Calculated properties

According to PBEsol, Li$_{2}$AgBi (F$\bar{4}$3m) has a volume of 19.0 Å3/atom. In experiments on it, the volume is 19.10 Å³/atom (diffraction).